Lattice constant c: calculated and measured

Ni3C (R-3c)
- calculated, DFT (PBE): 12.99 Å
- calculated, DFT (PBEsol): 12.8 Å
- calculated, r2SCAN meta-GGA: 12.82 Å
- measured: 12.92 Å (rhombohedral, hexagonal axes)
- measured: 12.99 Å (trigonal)

β-CdP2 (P43212)
- calculated, HSE06 hybrid DFT: 19.86 Å
- calculated, PBE0: 19.84 Å
- calculated, r2SCAN meta-GGA: 19.85 Å
- calculated, r2SCAN+rVV10: 19.79 Å
- calculated, DFT-LDA: 19.49 Å
- calculated, revPBE+D3: 19.74 Å
- calculated, DFT (PBE): 19.97 Å
- calculated, DFT (PBEsol): 19.68 Å
- measured: 19.74 Å (tetragonal, ZnP2 type)

antiferrodistortive EuTiO3
- calculated, DFT-LDA: 7.779 Å
- calculated, PBE+U: 7.921 Å
- calculated, DFT (PBEsol): 7.849 Å
- measured: 7.816 Å (tetragonal perovskite, 100 K, synchrotron powder XRD)

84R-SiC
- calculated, HSE06 hybrid DFT: 211.1 Å
- measured: 188.5 Å (75R)
- measured: 219.1 Å (87R)
- measured: 218.657 Å (87R, hexagonal axes)

orange HgI2 (I41/amd)
- calculated, HSE06+D3: 25.35 Å
- measured: 24.667 Å (200 K, diffraction)
- measured: 24.732 Å (diffraction)

NaGaTe2 (I4/mcm)
- calculated, HSE06 hybrid DFT: 6.846 Å
- calculated, DFT (PBEsol): 6.747 Å
- measured: 6.88 Å

KAuSe2 (P4/mbm)
- calculated, r2SCAN meta-GGA: 3.694 Å
- calculated, HSE06 hybrid DFT: 3.691 Å
- measured: 3.665 Å (diffraction)

Ba5Si3 (P4/ncc)
- calculated, DFT (PBE): 16.69 Å
- calculated, r2SCAN meta-GGA: 16.53 Å
- measured: 16.535 Å (diffraction)
- measured: 16.45 Å (298 K, diffraction)

Ca2Pt3O8 (R-3m)
- calculated, DFT-LDA: 15.02 Å
- calculated, DFT (PBE): 15.44 Å
- measured: 15.404 Å (diffraction)

NaNbO2 (P63/mmc)
- calculated, DFT (PBEsol): 11.51 Å
- calculated, DFT (PBE): 11.65 Å
- measured: 11.647 Å (diffraction)

LiErS2 (R-3m)
- calculated, DFT (PBEsol): 17.91 Å
- measured: 18.63 Å (α-NaFeO2 type, X-ray diffraction)

1T-TiSe2 (P-3m1)
- calculated, DFT (PBEsol): 5.965 Å
- calculated, DFT-LDA: 5.798 Å
- calculated, PBE0: 6.699 Å
- calculated, r2SCAN meta-GGA: 6.311 Å
- calculated, DFT (PBE): 6.729 Å
- calculated, BEEF-vdW: 6.552 Å
- calculated, r2SCAN+D3: 6.044 Å
- calculated, r2SCAN-L: 6.302 Å
- measured: 5.99 Å (CdI2 type (C6))
- measured: 6.008 Å (1T high-temperature phase, single crystal, 300 K, synchrotron single-crystal XRD)

Zr2N2S (P-3m1)
- calculated, DFT (PBEsol): 6.371 Å
- calculated, HSE06 hybrid DFT: 6.411 Å
- calculated, r2SCAN meta-GGA: 6.438 Å
- measured: 6.421 Å (powder, diffraction)
- measured: 6.412 Å (diffraction)

NbMnGe (P-62m)
- calculated, DFT-LDA: 3.506 Å
- calculated, DFT (PBEsol): 3.533 Å
- measured: 3.631 Å (hexagonal)

ZrSiO4 (I41/amd)
- calculated, MS2: 5.977 Å
- calculated, r2SCAN meta-GGA: 5.996 Å
- calculated, DFT-LDA: 5.949 Å
- calculated, r2SCAN+D4: 5.981 Å
- calculated, PBE+D3: 6.006 Å
- calculated, DFT (PBEsol): 5.986 Å
- calculated, HSE06 hybrid DFT: 5.972 Å
- calculated, DFT (PBE): 6.03 Å
- measured: 6.009 Å (zircon, natural, slightly radiation-damaged, R200 size fraction, X-ray powder diffraction)

KPb2C2O6F (P63/mmc)
- calculated, HSE06+D3: 14.08 Å
- measured: 13.93 Å